According to optPBE-vdW, AgMoPd4 (space group Pmmm, No. 47) has a volume of 15.8 A^3/atom.
At the EAM (force field) level, Ni3Pd8Pt (space group P1, No. 1) shows a volume of 14.0 A^3/atom.
At the GGA-PBEsol level, BiF6In (space group R-3, No. 148) (remark: doubtful: it relaxed to a cell whose proportions differ from the given one's by over 8%) shows a volume of 17.8 A^3/atom.
According to MACE-MPA-0 (machine-learned potential), YZr8 (space group P6/mmm, No. 191) has a volume of 23.8 A^3/atom.
At the MACE-MPA-0 (machine-learned potential) level, Lu2Cu2SrPbS6 (space group Amm2) (-0.75% uniaxial strain along [100]) shows a volume of 21.1 A^3/atom.
According to GGA-PBEsol, As2In5N3 (space group I4/mmm, No. 139) (6 GPa) has a volume of 16.4 A^3/atom.
At the r2SCAN+rVV10 level, NiGe (space group C2/m) (+0.5% biaxial strain in the (001) plane) shows a volume of 13.2 A^3/atom. Experiment gives unstrained NiGe (Pnma) a volume of 13.40 Å³/atom (diffraction).
According to r2SCAN+D4, CdHg2S2Se (space group R3m, No. 160) has a volume of 26.8 A^3/atom.
According to GGA-PBEsol, OPb2Se (space group P4/nmm, No. 129) has a volume of 24.0 A^3/atom.
At the GGA-PBEsol level, Cr2SbTe6 (space group P-31m, No. 162) shows a volume of 26.6 A^3/atom.
At the r²SCAN level, AlTa3 (space group Immm, No. 71) shows a volume of 17.6 A^3/atom.
At the MACE-MPA-0 (machine-learned potential) level, Ag3Au5Nb4 (space group I4mm, No. 107) shows a volume of 17.9 A^3/atom.